DFT results

Ga4Al2N5P [P3m1, no. 156], biaxial ε_∥ = +2.4%, (0001) plane | PBE | volume: 13 Å³ per atom
NbAlN2 [P3m1, no. 156], at p = 12 GPa | PET-OMAD-S (machine-learned potential) | volume: 11 Å³ per atom
Ni2NBr [P-4m2, no. 115] | PBEsol | density: 6.036 g/cm³ | mean distance to the nearest neighbour: 1.993 Å | lattice constant a: 3.220 Å | lattice constant c: 5.606 Å | mean distance from the Br site to its 4 nearest neighbours: 2.559 Å
NbWO5 [Amm2, no. 38], biaxial ε_∥ = +1.2%, (001) plane | PBEsol | density of states within about 0.2 eV of the Fermi level: 0.442 states/eV per atom | energy relative to the unstrained cell: 5.421 meV/atom | mean in-plane stress, positive in tension: 5.767 GPa
ZnTe2O5 [Pbcn, no. 60] | PBEsol | transverse speed of sound in a polycrystal: 2.333 km/s | elastic Debye temperature: 318.4 K
AuCuSn8 [C222] | SevenNet-0 (machine-learned potential) | volume: 25 Å³ per atom
KFeTiF6 [Imma, no. 74] | PBE+U | lattice constant a: 7.258 Å | lattice constant b: 7.685 Å | lattice constant c: 10.71 Å
ScGa2AlO6 [Cm, no. 8] | MACE-MPA-0 (machine-learned potential) (remark: without LO-TO splitting) | highest zone-center phonon frequency: 730 cm⁻¹
HgFeAl4Se8 [F-43m, no. 216], (001)-plane biaxial strain: +2.25%, cell clamped out of plane | PBEsol | largest spin moment on one atom: 3.281 μB | energy relative to the unstrained cell: 9.985 meV/atom | mean in-plane stress, positive in tension: 3.168 GPa
2H-WSe2 [P63/mmc, no. 194], (0001)-plane biaxial strain: -3%, cell clamped out of plane | GFN1-xTB (tight binding) | mean electron effective mass: 0.41 electron masses
In2GaAsSb2 [P3m1, no. 156] | PBE | lattice constant a: 4.492 Å | lattice constant c: 11.01 Å | density: 5.331 g/cm³ | mean distance to the nearest neighbour: 2.696 Å | shortest distance from Ga to its first shell of neighbours: 2.687 Å | longest distance from Ga to its first shell of neighbours: 2.732 Å
cubic PbF2 | PW91 | lowest optical phonon at the zone centre (negative if imaginary): 91.56 cm⁻¹
CdB2ZrO6 [R-3], -1% biaxial strain in the (0001) plane | PBE | mean electron effective mass: 0.68 electron masses
Ti2ReMoS8 [P3m1, no. 156] | r²SCAN (remark: doubtful: the run may have ended in a false, metastable or unconverged electronic or spin state) | net magnetic moment: 0.0 μB per atom
CdSnO3 [R32, no. 155] | PBE0@PBE | calculated band gap: 2.8 eV [measured: CdSnO3 (Pnma): band gap 3.0 eV (powder)]
Ge5Si [P3m1, no. 156] | GW (G0W0@PBE) (remark: doubtful: the step to a band edge, which was taken from another method's bands, may not hold here) | calculated smallest direct gap: 0.710 eV